{"compound": "Ga1 Mn3", "space_group": "Fm-3m", "method": "r²SCAN", "average volume per atom [Å^3/atom]": 14.6}
{"compound": "Cu1 Sb3 Zr2", "space_group": "P-4m2", "method": "HSEsol", "average volume per atom [Å^3/atom]": 21.4, "measured": "volume = 22.51 Å³/atom (diffraction)"}
{"compound": "Rb2S3", "space_group": "Cmc21", "method": "r²SCAN+rVV10", "average volume per atom [Å^3/atom]": 29.5, "measured": "volume = 30.28 Å³/atom (diffraction)"}
{"compound": "Ba1 Mg3 O12 Si4", "space_group": "C2", "method": "r²SCAN", "average volume per atom [Å^3/atom]": 11.5}